crystal  symmetry  case  observed  theory  result
TiO2-II  Pbcn  +0.8% uniaxial strain along [001]  unstrained TiO2 (P42/mnm): volume 10.41 Å³/atom (diffraction)  GGA-PBEsol  V/N 10.2 Å³ per atom
CaSrHg2  Fm-3m, cubic  -  -  DFT-LDA  density of states within about 0.2 eV of the Fermi energy 0.562 states/eV per atom; mean magnitude of the group velocity on the Fermi surface 6.428 10⁵ m/s
PbHfN2  P3m1, trigonal  using the PbTiN2 cell parameters  -  PBE+D3(BJ)  computed energy gap 0.63 eV
NiTe2  Pa-3, cubic  -  NiTe2 (P-3m1): bulk modulus 53.3 GPa (synchrotron powder XRD at room temperature)  DFT-LDA  bulk elastic modulus 97 GPa
LaNbO4  C2/c, monoclinic  using the YNbO4 cell parameters  LaNbO4 (C2/c): optical gap 4.35 eV (from a fit that allows for excitons, at an unstated temperature, by diffuse reflectance, on a powder)  HSE06@PBE  computed energy gap 5.65 eV
BiSbI6  -  2D form, biaxial strain ε_∥ = +0.8%  -  SevenNet-l3i5+D3(BJ) (machine-learned potential)  strain energy E_s 0.457 meV atom⁻¹; mean in-plane stress (σ_xx + σ_yy)/2 (negative in compression) 0.146 N/m
TlSbSe2  R-3m  -  TlSbSe2 (Cmmm): volume 28.21 Å³/atom (diffraction)  rev-vdW-DF2  V/N 29.2 Å³ per atom
SnPtS2Se2  P3m1, trigonal  -  -  PBE+D3(BJ)  computed energy gap 0.22 eV